Q: What does PBEsol give for Co7Ga (I4/mmm)?
A: The magnetic moment is 1.22 μB per atom.

Q: What does HSE06+D3(BJ) give for OsO2F4 (P61) (+1% biaxial strain in the (0001) plane)?
A: The average electron effective mass is 4.62 m_0.

Task: estimate the LDA result for CO2-III (Cmce) (at 2 GPa).
Answer: average electron effective mass 1.44 m_0

Q: What does HISS+SOC give for C4H4GaI3N2 (P-1, triclinic) (-1.2% isotropic strain within the (010) plane)?
A: The calculated bandgap is 3.56 eV.

As measured, unstrained Bi2O2Se (body-centred tetragonal, I4/mmm) has an electron mass of 0.14 m_e (single crystal, in the basal plane, 10 K, ARPES).
Q: What does OFR2 give for Bi2O2Se (I4/mmm, tetragonal) (-1.5% uniaxial deformation along [100]) (remark: doubtful: the result may have an error that comes from the set-up or the analysis)?
A: The average electron effective mass is 0.17 m_0.

Q: What does WC give for GaAlCoY (Cmc21, orthorhombic) (remark: doubtful: it includes the strain energy of another functional's geometry)?
A: The formation energy is -0.56 eV/atom.

Q: What does r2SCAN give for Sn2YLaSb2O12 (P31m, trigonal) (+1.5% isotropic strain within the (0001) plane)?
A: The lattice constant a is 5.402 Å, the unit-cell parameter c is 10.00 Å, the density is 5.919 g/cm3, the average nearest-neighbour interatomic distance is 2.067 Å, the minimum distance from La to its nearest neighbors is 2.327 Å and the distance from lanthanum to the furthest atom in its first coordination sphere is 2.327 Å.

Task: estimate the RPA@PBEsol result for AlCr2N (P63/mmc, hexagonal) (remark: doubtful: it includes the strain energy of another functional's geometry).
Answer: formation energy -0.33 eV/atom

Q: What does SevenNet-0 (machine-learned potential) give for Ni5CoFe (Imm2, orthorhombic)?
A: The GH is 60.38 GPa, the Hill Young's modulus EH is 162.7 GPa, the VRH Poisson's ratio is 0.348, the longitudinal wave speed cL in a polycrystal is 5.404 km/s, the transverse wave speed cT in a polycrystalline solid is 2.611 km/s and the θD^el is 393.6 K.

Task: estimate the LDA (VWN) result for PtTbP (F-43m, cubic).
Answer: calculated bandgap 0.00 eV

Q: What does MS-B86bl give for Al2CuNSe2 (I-4m2, tetragonal)?
A: The volume per atom is 17.3 Å^3/atom.

Task: estimate the vdW-DF3-opt2 result for ZrSi5N8 (I-4, tetragonal) (remark: doubtful).
Answer: hole effective mass (harmonic mean over directions) 1.627 m_0

Task: estimate the r2SCAN result for Mg8SeTe7 (Pmm2) (+3% uniaxial strain along [010]).
Answer: calculated bandgap 2.75 eV

Q: What does PET-OMat-S (machine-learned potential) give for SnGa7Ba2 (P-4m2, tetragonal)?
A: The formation energy is -0.42 eV/atom.

Task: estimate the PET-OMat-S (machine-learned potential) result for W2CrTaC3 (R3m, rhombohedral).
Answer: GH 111.4 GPa, Hill Young's modulus EH 297.0 GPa, elastic constant C11 485.9 GPa, elastic constant C12 200.5 GPa, elastic constant C13 221.2 GPa and elastic constant C33 409.6 GPa

When CeNi (Cmcm) is measured, the formation enthalpy is -60.6 kJ/mol, or -0.314 eV/atom (298 K, high temperature calorimetry).
Task: estimate the optB86b-vdW result for CeNi (Pm-3m).
Answer: formation energy -0.21 eV/atom

Task: estimate the HISS result for Al3S4 (Fd-3m, cubic).
Answer: calculated bandgap 0.00 eV

Q: What does HSE06+D3(BJ) give for C3H6N6O5 (P21/c, monoclinic)?
A: The calculated minimum direct band gap is 3.385 eV.

Q: What does r2SCAN+rVV10 give for C26H10N4S4 (P-1, triclinic) (remark: doubtful)?
A: The average electron effective mass is 1.30 m_0.

Task: estimate the PET-OMat-S (machine-learned potential) result for BiSnCu2 (P-3m1, trigonal) (P-3m1 site ordering, fraction of unlike pairs = 25%).
Answer: GH 22.88 GPa, Hill Young's modulus EH 61.65 GPa, elastic constant C11 95.58 GPa, elastic constant C12 60.40 GPa, elastic constant C13 50.22 GPa and elastic constant C33 94.06 GPa

Q: What does r2SCAN+D4 give for C2H7N3O2 (P-1, triclinic) (under 2 GPa pressure)?
A: The average electron effective mass is 2.91 m_0.

Q: What does r2SCAN give for PbSi5 (Fmm2, orthorhombic)?
A: The volume per atom is 24.1 Å^3/atom.

Task: estimate the GAM result for IrHf (P4/mmm, tetragonal).
Answer: mean density of states in a window of roughly ±0.2 eV centred on EF 0.798 states/eV per atom, average band velocity magnitude at EF 4.708 10⁵ m/s, GH 74.71 GPa, Hill Young's modulus EH 198.9 GPa, elastic constant C11 279.1 GPa and elastic constant C12 114.2 GPa

Task: estimate the PBEsol result for ZnTa2 (Fmmm, orthorhombic) (-1% uniaxial deformation along [010]).
Answer: volume per atom 16.4 Å^3/atom

Task: estimate the MACE-MPA-0 (machine-learned potential) result for NiCo4Fe5 (P4/mmm, tetragonal).
Answer: bulk modulus B 198 GPa

Q: What does MACE-MPA-0 (machine-learned potential) give for Al4FeCo2 (I4mm, tetragonal)?
A: The volume per atom is 13.1 Å^3/atom.

Task: estimate the rev-vdW-DF2 result for Ga6Ba5 (P-6m2, hexagonal).
Answer: calculated bandgap 0.00 eV

Task: estimate the MACE-MPA-0 (machine-learned potential) result for L10 PdAu (P4/mmm).
Answer: energy relative to the R-3m ordering -23.29 meV per atom

Q: What does SevenNet-l3i5+D3(BJ) (machine-learned potential) give for Mg2GeTe4 (I-42m) (remark: doubtful: it relaxed to a cell whose proportions differ from the given one's by over 8%)?
A: The GH is 8.65 GPa, the Hill Young's modulus EH is 23.26 GPa, the elastic constant C11 is 32.07 GPa, the elastic constant C12 is 15.66 GPa, the elastic constant C13 is 27.27 GPa and the elastic constant C33 is 39.47 GPa.

Task: estimate the r2SCAN result for Ge6SnSi3C6 (Pm, monoclinic) (+2% equibiaxial strain in (001), other strain components zero) (remark: doubtful: two programs disagree under PBEsol).
Answer: strain energy per atom 12.65 meV per atom

Task: estimate the PBEsol result for In4NPSb2 (P3m1) (on the lattice of In4NPAs2).
Answer: average nearest-neighbour interatomic distance 2.425 Å and mean distance d_avg of the 4 nearest atoms from the Sb site 2.658 Å

Q: What does r2SCAN give for anti-CdI2-type Ti2O (P-3m1, trigonal)?
A: The mean density of states in a window of roughly ±0.2 eV centred on EF is 0.322 states/eV per atom and the average band velocity magnitude at EF is 4.238 10⁵ m/s.